{"compound": "HgGa2O2Se2", "space_group": "No. 4", "method": "a Pourbaix diagram (r2SCAN, with tabulated energies of ions and oxides)", "largest share of its atoms other than O and H that dissolve or leave as gas at pH 1 from −0.7 to 0.7 V [%]": 80, "volume of the solids with oxygen that it turns into where it is least stable at pH 1 from −0.7 to 0.7 V, over its own": 0.0, "largest driving force to decompose in water at pH 1 from −0.7 to 0.7 V [eV per atom]": 0.39}
{"compound": "TaSbO3", "space_group": "No. 216", "method": "a Pourbaix diagram (r2SCAN+D4, with tabulated energies of ions and oxides)", "largest share of its atoms other than O and H that dissolve or leave as gas at pH 1 from −0.7 to 0.7 V [%]": 50, "volume of the solids with oxygen that it turns into where it is least stable at pH 1 from −0.7 to 0.7 V, over its own": 0.0, "largest driving force to decompose in water at pH 1 from −0.7 to 0.7 V [eV per atom]": 0.59}
{"compound": "YbIn2Se4", "space_group": "No. 66", "method": "a Pourbaix diagram (r2SCAN+rVV10, with tabulated energies of ions and oxides)", "largest share of its atoms other than O and H that dissolve or leave as gas at pH 1 from −0.7 to 0.7 V [%]": 100, "volume of the solids with oxygen that it turns into where it is least stable at pH 1 from −0.7 to 0.7 V, over its own": 0.0, "largest driving force to decompose in water at pH 1 from −0.7 to 0.7 V [eV per atom]": 1.23}
{"compound": "KPrPdO3", "space_group": "No. 12", "method": "a Pourbaix diagram (r2SCAN, with tabulated energies of ions and oxides)", "largest share of its atoms other than O and H that dissolve or leave as gas at pH 1 from −0.7 to 0.7 V [%]": 67, "volume of the solids with oxygen that it turns into where it is least stable at pH 1 from −0.7 to 0.7 V, over its own": 0.0, "largest driving force to decompose in water at pH 1 from −0.7 to 0.7 V [eV per atom]": 1.15}
{"compound": "TlHg2GaSe4", "space_group": "No. 114", "method": "a Pourbaix diagram (r2SCAN, with tabulated energies of ions and oxides)", "largest share of its atoms other than O and H that dissolve or leave as gas at pH 1 from −0.7 to 0.7 V [%]": 75, "volume of the solids with oxygen that it turns into where it is least stable at pH 1 from −0.7 to 0.7 V, over its own": 0.0, "largest driving force to decompose in water at pH 1 from −0.7 to 0.7 V [eV per atom]": 0.38}
{"compound": "orthorhombic SrPbO3", "space_group": "No. 62", "method": "a Pourbaix diagram (r2SCAN, with tabulated energies of ions and oxides)", "largest share of its atoms other than O and H that dissolve or leave as gas at pH 1 from −0.7 to 0.7 V [%]": 100, "volume of the solids with oxygen that it turns into where it is least stable at pH 1 from −0.7 to 0.7 V, over its own": 0.0, "largest driving force to decompose in water at pH 1 from −0.7 to 0.7 V [eV per atom]": 1.47}